Computed values

| compound | symmetry | method | r2SCAN gap without SOC [eV] | experiment |
|---|---|---|---|---|
| Rb2AuI | R-3m | r²SCAN | 3.34 | - |
| Ir(SH)Se | P3m1 | r²SCAN | 1.60 | - |
| C6H7N3 | P21/c | r²SCAN | 3.40 | - |
| C16H12ClNO2S | Cc | r²SCAN | 1.42 | - |
| CsK2HgBr5 | Immm | r²SCAN | 1.82 | - |
| RbAsSeO6 | P312 | r²SCAN | 3.56 | - |
| LiBeBO3 | P-1 | r²SCAN | 6.97 | - |
| Zn4OF6 | P63mc | r²SCAN | 3.00 | - |
| ZnC4O4·2H2O | C2/c | r²SCAN | 4.21 | - |
| Na3BiCd2O6 | C2/m | r²SCAN | 1.42 | - |
| Hg3BeTe4 | I-42m | r²SCAN | 0.47 | - |
| RbAgH2Cl4 | I222 | r²SCAN | 3.78 | - |
| BaMg2(AsO4)2 | R-3 | r²SCAN | 4.58 | - |
| Te | P63mc | r²SCAN | 0.25 | Te (trigonal): band gap 0.33 eV (300 K, direct) |
| C8H4Br6 | P21/c | r²SCAN | 3.21 | - |
| C8H24La2O20P4 | P-1 | r²SCAN | 4.54 | - |
| CsK3Na2As2 | P3m1 | r²SCAN | 0.65 | - |
| C12H10CrO3S | P21 | r²SCAN | 3.27 | - |
| K2Sr2UO6 | C2/m | r²SCAN | 2.63 | - |
| Na2UTe2O10 | C2/m | r²SCAN | 2.41 | - |
| K4Au2BiSb | Amm2 | r²SCAN | 1.23 | - |
| CeIn2WO8 | Cmmm | r²SCAN | 2.18 | - |
| CsGaS3 | P21/c | r²SCAN | 2.89 | band gap 2.78 eV (powder, optical absorption edge) |
| Cu2HgI4 | P-42m | r²SCAN | 0.60 | Cu2HgI4 (I-42m): band gap 1.96 eV (film, optical measurement) |
| AgGeNbO5 | C2/c | r²SCAN | 2.11 | - |
| C12H12BN8O4PbRe | P-1 | r²SCAN | 3.54 | - |
| KPdPS4 | P42/mnm | r²SCAN | 1.66 | - |
| RbLiGa2Br8 | R-3 | r²SCAN | 4.11 | - |
| Tl2SrCaCl6 | R3 | r²SCAN | 4.85 | - |
| LaZn3As3 | P63/mmc | r²SCAN | 0.36 | - |
| RbGe3TaO9 | P-6c2 | r²SCAN | 4.35 | - |
| Li2Sr3Mg2Bi4 | P-3m1 | r²SCAN | 1.09 | - |